Crystal, Symmetry, System, Method, Remark, Result, experimental value
AlTiTa, No. 129, lattice parameters set to MgTiTa values, hybrid DFT (HSE06), -, density of states within about 0.2 eV of the Fermi level 0.859 states/eV per atom, -
CaTi2Cu3, P4/mmm, -, hybrid DFT (HSE06), doubtful, formation energy 0.01 eV per atom, -
tetragonal γ-LiAlO2, -, -, DFT (r2SCAN), -, lowest optical phonon at the zone centre (negative if imaginary) 125.6 cm⁻¹; mean lattice thermal conductivity at 300 K 18.98 W/(m K); lattice thermal conductivity across the c axis at 300 K 17.38 W/(m K); lattice thermal conductivity along the c axis at 300 K 22.18 W/(m K); mean lattice thermal conductivity at 300 K with a single isotope of each element 19.14 W/(m K), "thermal conductivity = 13.5 W/(m K) (300 K, experimental value quoted from Ortiz et al.)"
NiAl5, P-3m1, -, hybrid DFT (HSE06), -, calculated band gap 0.00 eV, -